Benchmark for NaAu3Ge (Pa-3)

### Volume
| source | value | notes |
|---|---|---|
| expt. | 18.35 Å³/atom | diffraction |
| DFT-r2SCAN | 18.78 Å³/atom | calculated |